DFT results

Formula & Space group & Theory & Volume [Å³ per atom] & experiment \\
\hline
monoclinic ordered Mg0.25Hg0.75O & C2/m & r2SCAN+rVV10 & 15 & - \\
monoclinic Ca2RuO5 & P21/c & HSE & 12 & - \\
KSbO3-type Bi3Os3O11 & - & r²SCAN & 12 & - \\
triclinic In3MoO6 & P1 & r2SCAN+U & 13 & - \\
monoclinic In2WO3 & P21/c & HSE & 17 & - \\
monoclinic BaMnSbSe4 & C2 & r²SCAN & 31 & - \\
tetragonal Ti3OsIr & P4mm & r²SCAN & 15 & - \\
K2ReCl2F4 & Cmc21 & r²SCAN & 22 & - \\
cubic Ba3Fe4O9 & Im-3 & r2SCAN+U & 18 & - \\
Tl8PbInTe6 & I4/m & r2SCAN+rVV10 & 32 & - \\
tetragonal PdCd & P4/mmm & r2SCAN+rVV10 & 17 & volume = 16.64 Å³/atom (diffraction) \\
triclinic Bi4IrO9 & P1 & r²SCAN & 15 & - \\
orthorhombic NbFeNiAs & Pnma & r2SCAN+rVV10 & 14 & - \\
triclinic Ba3Fe6O6(AsO3)2(AsO4)2 & P-1 & r2SCAN+U & 15 & - \\
Sc2SnSiSe6 & P-1 & r2SCAN+rVV10 & 26 & - \\
monoclinic CdZn2S3 & Cc & r²SCAN & 21 & - \\